{"formula": "tungsten indium gallium antimonide (WIn16Ga15Sb32)", "sg": "I-4m2", "xc": "r²SCAN+rVV10", "remark": "the magnetic order is undecided", "highest magnetic moment on any atom [μB]": 0.64, "magnetisation μ0M [T]": 0.00, "absolute value of the spin polarization at EF [%]": 0.00, "energetic preference for ferromagnetism over the lowest-lying alternative ordering [meV per magnetic atom]": -1}
{"formula": "V3SiN", "sg": "Cmcm", "case": "neutral N vacancy", "xc": "r²SCAN", "M_tot(with vacancy) − M_tot(pristine) [μB]": 0.00}
{"formula": "K2CaWO2(PO4)2", "sg": "C2", "xc": "HSE", "calculated direct gap Eg^dir [eV]": 4.79}
{"formula": "calcium tin telluride (CaSn4Te5)", "sg": "R-3m", "xc": "r²SCAN", "density [g/cm³]": 5.86, "energy above the lowest-energy combination of other phases [meV per atom]": 22, "cohesive energy (E_coh) [eV atom⁻¹]": 3.21}
{"formula": "nickel silicide (Ni7Si)", "sg": "Fm-3m", "xc": "r²SCAN", "cell volume per atom [Å3/atom]": 10.5}
{"formula": "niobium boride (Nb2B3)", "sg": "Cmcm", "xc": "r²SCAN", "bulk modulus K [GPa]": 287}
{"formula": "yttrium beryllium sulfide (Y4BeS2)", "sg": "Cmcm", "xc": "r²SCAN", "remark": "the magnetic order is undecided", "highest magnetic moment on any atom [μB]": 0.06, "magnetisation μ0M [T]": 0.05, "absolute value of the spin polarization at EF [%]": 1}
{"formula": "orthorhombic CaVO3", "sg": "Pnma", "case": "(120) surface", "xc": "r²SCAN", "work function φ [eV]": 4.13}
{"formula": "Ba2SrTeO6", "sg": "R-3", "xc": "a hybrid's calculation of manganese's light (HSE06 ΔSCF on r²SCAN+U's structure, scaled to measurement)", "Mn²⁺ emission energy [eV]": 2.387}
{"formula": "gallium sulfide (GaS2)", "sg": "P-1", "xc": "HSE", "calculated E_gap [eV]": 2.17}
{"formula": "intermetallic SrLa2Cu6", "sg": "P6/mmm", "xc": "r²SCAN", "E_form [eV atom⁻¹]": -0.13}
{"formula": "barium titanium oxide (BaTi2O5)", "sg": "Pnma", "xc": "r²SCAN+U", "bulk modulus K [GPa]": 111}
{"formula": "intermetallic Ho5Ni2Bi", "sg": "I4/mcm", "xc": "r²SCAN", "bulk modulus K [GPa]": 65}
{"formula": "clinopyroxene NaScGe2O6", "xc": "G0W0@r²SCAN", "calculated Eg^G₀W₀ [eV]": 6.62}
{"formula": "intermetallic GdPtSn", "sg": "P-62m", "case": "(20-21) surface", "xc": "r²SCAN", "E_surf [J m⁻²]": 1.17}
{"formula": "sodium aluminum phosphide (Na3AlP2)", "sg": "Ibam", "xc": "the study of doping limits (r²SCAN+rVV10, against HSE06's band edges)", "depth of the n-type pinning level below the bottom of the conduction band [eV]": -0.05, "p-type doping limit relative to the valence band maximum [eV]": 0.37, "minimum of the electron and hole doping limits [eV]": -0.05}
{"formula": "terbium cobalt oxide (TbCoO3)", "sg": "Pnma", "case": "neutral vacancy on the O sublattice (V(O)), O-rich limit", "xc": "r²SCAN+rVV10", "defect formation enthalpy ΔHf [eV]": 3.72}
{"formula": "platinum gallium germanide (Pt11GaGe24)", "sg": "P2/m", "xc": "r²SCAN", "cell volume per atom [Å3/atom]": 17.9}
{"formula": "BaPb4Zr5O15", "sg": "Cm", "xc": "r²SCAN", "E_form [eV atom⁻¹]": -2.88}
{"formula": "MgAs2", "sg": "I4122", "xc": "HSE", "calculated direct gap Eg^dir [eV]": 1.50, "calculated electronic band gap Eg with SOC included [eV]": 1.47}
{"formula": "barium scandium oxide (BaScO3)", "sg": "Pm-3m", "xc": "r²SCAN", "magnetic moment per atom [μB per atom]": 0.20}
{"formula": "strontium niobium oxide (Sr2Nb5O9)", "sg": "P4/mmm", "xc": "r²SCAN+rVV10", "magnetic moment per atom [μB per atom]": 0.00}
{"formula": "intermetallic TiMnGa2", "sg": "P4/mmm", "xc": "r²SCAN", "bulk modulus K [GPa]": 105}
{"formula": "half-Heusler MgCuSb", "sg": "F-43m", "xc": "r²SCAN", "density [g/cm³]": 5.88, "energy above the lowest-energy combination of other phases [meV per atom]": -50, "cohesive energy (E_coh) [eV atom⁻¹]": 3.05, "total density of states (TDOS) at EF [per eV per atom]": 0.11}
{"formula": "lanthanum palladium boride (La2Pd6B)", "sg": "R-3m", "xc": "r²SCAN", "density [g/cm³]": 9.79, "energy above the lowest-energy combination of other phases [meV per atom]": 10, "cohesive energy (E_coh) [eV atom⁻¹]": 5.06, "total density of states (TDOS) at EF [per eV per atom]": 0.26}
{"formula": "CdS", "sg": "P6222", "xc": "r²SCAN", "magnetic moment per atom [μB per atom]": 0.00}
{"formula": "SbSiTe3", "sg": "R-3", "xc": "r²SCAN+rVV10", "bulk modulus K [GPa]": 25}
{"formula": "YSi2", "sg": "Cmcm", "case": "(021) surface", "xc": "r²SCAN", "work function φ [eV]": 3.91, "measured": "YSi2 (phase not stated): work function 3 eV"}
{"formula": "Ca2GeO4", "sg": "Pnma", "case": "neutral O vacancy", "xc": "HSE", "M_tot(with vacancy) − M_tot(pristine) [μB]": 0.00}
{"formula": "potassium platinum gold boride (K3Pt6AuB2)", "sg": "R-3m", "case": "(0001) surface, slab: large", "xc": "r²SCAN", "energy of hydrogen adsorption with the regularized-restored SCAN (r²SCAN) functional [eV]": -0.50, "ΔE_OOH* (r2SCAN) [eV]": 2.96, "atomic hydrogen adsorption energy minus OOH adsorption energy from the r²SCAN meta-GGA [eV]": -3.46}
{"formula": "Ag16Ge7RuO24", "sg": "P1", "xc": "HSE", "calculated E_gap [eV]": 0.86}
{"formula": "Hf11N12", "sg": "P-1", "case": "interstitial O", "xc": "r²SCAN", "binding energy Eb of one inserted O atom [eV]": 0.98, "effective volume of one added oxygen atom [Å^3]": 9.1, "change in total magnetization of the cell upon insertion of one O atom [μB]": 0.00}